Simulation summary

Q: What does LDA give for ZrPtS2Se2 [P2/m] (remark: doubtful: it includes the strain energy of another functional's geometry)?
A: The enthalpy of formation is -0.97 eV atom⁻¹.

Q: What does PBEsol give for CrMnB8 (chromium manganese boride) [No. 12] (under biaxial strain of +1.5% in the (001) plane)?
A: The cell length a is 7.253 Å, the b-axis length is 2.922 Å, the c-axis lattice parameter is 7.083 Å, the crystallographic density Dx is 4.328 g/cc, the average nearest-neighbor distance is 1.793 Å and the shortest bond length from B to its first coordination sphere is 1.723 Å.

Task: estimate the LDA result for Cd2ZnSTe2 [Imm2] (-1% biaxial strain in the (001) plane).
Answer: longest Cd–X distance (X = first-shell neighbor) 2.731 Å and out-of-plane strain ε⊥ for the (001) orientation 1.350 %

Task: estimate the PBE result for BaSrHf2O6 (barium strontium hafnium oxide) [No. 225].
Answer: lowest zone-centre optic mode frequency (negative when imaginary) -122.9 cm⁻¹

Q: What does PBEsol give for GeN4Sn2 [No. 6]?
A: The lowest zone-centre optic mode frequency (negative when imaginary) is -97.11 cm⁻¹.

Q: What does HSEsol give for ZrS2 (zirconium disulfide) [No. 164]?
A: The calculated smallest direct gap is 2.211 eV.

Task: estimate the r2SCAN result for Rh2O3 [R-3c] (at 1.5 GPa).
Answer: cell length a 5.138 Å, c-axis lattice parameter 13.85 Å, crystallographic density Dx 7.986 g/cc, average nearest-neighbor distance 2.032 Å and average distance from the O site to its 4 nearest neighbors 2.049 Å
In experiments on Rh2O3 (D5_1 type (corundum), R-3c) at ambient pressure, a = 5.11, c = 13.83 Å. In experiments on Rh2O3 (rhombohedral, R-3c) at ambient pressure, the density is 8.2 g/cm³.

Q: What does PET-OMat-S (machine-learned potential) give for ZnNiCd2F8 (zinc nickel cadmium fluoride) [No. 71]?
A: The shear modulus (VRH average) is 26.26 GPa and the Young's modulus (Voigt–Reuss–Hill average) is 71.72 GPa.

Task: estimate the PBEsol result for GdOF [R-3m].
Answer: maximum local spin moment 6.784 μB

Q: What does PBE give for Ag (silver) [No. 229]?
A: The average volume per atom is 18.0 Å³/atom.
In experiments on Ag (Fm-3m), the volume is 17.05 Å³/atom (293 K, diffraction).

Task: estimate the PBE+D3(BJ) result for WMoTe4 (tungsten molybdenum telluride) [No. 11] (uniaxially strained by +2.4% along [100]).
Answer: average volume per atom 24.5 Å³/atom

Task: estimate the HSE06 result for GeSi3 [No. 12].
Answer: calculated E_gap 0.90 eV

Q: What does PBE+D3(BJ) give for NbS2TaTe2 [No. 187] (under biaxial strain of +1.5% in the (0001) plane)?
A: The DOS within ~0.2 eV of EF is 0.849 states/eV per atom, the energy relative to the unstrained structure is 4.821 meV per atom and the average in-plane stress (σxx + σyy)/2 (tensile > 0) is 2.650 GPa.

Task: estimate the r2SCAN result for the Cu-Pd-Au-Sn compound CuPd2AuSn2 [No. 164] (at p = 5 GPa).
Answer: cell length a 4.575 Å, c-axis lattice parameter 5.474 Å, crystallographic density Dx 11.90 g/cc, average nearest-neighbor distance 2.681 Å, shortest bond length from Sn to its first coordination sphere 2.653 Å and longest Sn–X distance (X = first-shell neighbor) 3.043 Å

Task: estimate the PBE0@PBE result for AgInSSe [No. 24] (constrained to the AgGaSeS lattice).
Answer: calculated E_gap 2.05 eV

Task: estimate the PBEsol result for the Fe-Ni compound Fe3Ni4 [No. 12] (under biaxial strain of -3% in the (100) plane).
Answer: magnetic moment 1.46 Bohr magnetons per atom

Task: estimate the r2SCAN+D3(BJ) result for In2SeTe [No. 160].
Answer: electron band mass 0.08 m0

Q: What does PBEsol give for AsCa4KO3 [No. 187] (under biaxial strain of -1% in the (10-10) plane)?
A: The directional harmonic mean hole mass ⟨1/mh*⟩⁻¹ is 2.074 m0.

Task: estimate the PBEsol result for TaN (tantalum nitride) [No. 194].
Answer: DOS within ~0.2 eV of EF 0.170 states/eV per atom and ⟨vF⟩ 4.383 10⁵ m/s

Task: estimate the PET-OMat-S (machine-learned potential) result for Co3Ni3Cd2N2 (cobalt nickel cadmium nitride) [No. 47].
Answer: average volume per atom 11.5 Å³/atom

Q: What does WC give for ZrTiO4 (zirconium titanate) [No. 119] ((001) in-plane biaxial strain of +2%, no out-of-plane cell relaxation)?
A: The calculated E_gap is 2.07 eV.
In the lab, unstrained ZrTiO4 (alloy, Pbcn) shows a band gap of 3.65 eV (diffuse reflectance at room temperature).

Q: What does PBEsol give for WMo7N8 (tungsten molybdenum nitride) [No. 156]?
A: The enthalpy of formation is -0.58 eV atom⁻¹.

Task: estimate the GFN1-xTB (tight binding) result for 4H-silicon carbide.
Answer: B0 204 GPa
When it is measured, the bulk modulus is 220 GPa (4H, 300 K).

Q: What does PBE give for Ta2O5 [Pbam]?
A: The calculated E_gap is 2.95 eV.
Experiment gives Ta2O5 (phase not stated) a band gap of 4.0 eV (approximate).